Simulation summary

formula, symmetry, system, functional, remark, ΔH_f [eV per atom], expt.
Cu4Hg2Ge2Te3S5, Pm, -, DFT-PBEsol, -, -0.19, -
RuSi2Ti2, P4/mbm, -, SG4, -, -0.89, -
Y4GeBiTe2, P2/m, -, DFT (LDA), doubtful: it includes the strain energy of another functional's geometry, -1.24, -
Ge6MoTi2, C222, -, hybrid DFT (HSE06), doubtful: it includes the strain energy of another functional's geometry, -0.35, -
GaIn2Zr, I4/mmm, -, PET-OMAD-S (machine-learned potential), -, -0.38, -
Mg2Pd3Pt, Cmmm, -, PET-OMAD-S (machine-learned potential), -, -0.57, -
HfZr4Ag, P4/mmm, -, r²SCAN+rVV10, -, -0.01, -
ClI2Rh, C2/m, -, DFT (r2SCAN), doubtful: it includes the strain energy of another functional's geometry, -0.64, -
Zn4SnSi3P8, C2, -, DFT-PBEsol, -, -0.27, -
Y3ScAg2, P4/mmm, -, hybrid DFT (HSE06), doubtful: it includes the strain energy of another functional's geometry, -0.19, -
Mo3Al2C, P4132, -, r²SCAN+SOC, doubtful: it includes the strain energy of another functional's geometry, -0.22, -
TiNi5Cu2, I4/mmm, -, r²SCAN+rVV10, -, -0.19, -
Ga2Mn2Si, P-3m1, -, SevenNet-0 (machine-learned potential), -, -0.25, -
RbTe, P-62m, -, SevenNet-0+D3(BJ) (machine-learned potential), doubtful: it relaxed to a cell whose proportions differ from the given one's by over 8%, -0.87, -
AlVW, P3m1, -, DFT (r2SCAN), -, -0.19, -
Ba2Ir3RhGa10, Cm, -, DFT (r2SCAN), -, -0.57, -
TiZn5Zr4, P4/mmm, -, DFT (r2SCAN), -, -0.30, -
HfZrTiS3Se3, R3, -, r²SCAN+D3(BJ), -, -1.62, -
Se7TaTeZr3, Cm, "2D form, layer number N = 1", HSE06+D3(BJ), doubtful: it includes the strain energy of another functional's geometry, -1.11, -
BaH2O7Br2, C2/c, -, MACE-MPA-0 (machine-learned potential), -, -1.00, "formation enthalpy = -1050 kJ/mol, or -0.911 eV/atom (compiled standard thermodynamic table)"
RbReO4, I41/a, -, DFT (r2SCAN), -, -2.05, formation enthalpy = -256.9 kcal/mol (298 K)
SbVO4, P21/c, -, hybrid DFT (HSE06), not the ground state; doubtful: it includes the strain energy of another functional's geometry, -2.02, -
zinc orthosilicate, P-3m1, -, optPBE-vdW, -, -2.07, Zn2SiO4 (R-3): formation enthalpy = -1636.7 kJ/mol (298 K)
Cl2CuFK, I4/mcm, -, DFT (r2SCAN), -, -1.65, -
Pd8SbZn2, C2/m, -, hybrid DFT (HSE06), doubtful: it includes the strain energy of another functional's geometry, -0.55, -
Sn2SrZn2, P21/m, -, r²SCAN+rVV10, -, -0.42, -
SSb4Te5, Cm, -, rVV10, -, -0.14, -
zirconium diphosphate, Pnnm, -, DFT (LDA), doubtful: it includes the strain energy of another functional's geometry, -3.00, -
Bi3O2SbSr8, Amm2, -, MS-PBEl, doubtful: it includes the strain energy of another functional's geometry, -1.50, -
K5P2Rb, P3m1, -, r²SCAN+D3(BJ)-ATM, -, -0.36, -
Al2Ba3Bi4, C2/m, -, DFT (r2SCAN), -, -0.73, -
Ba2MnOS5Sr, I4mm, -, DFT-PBEsol, -, -1.42, -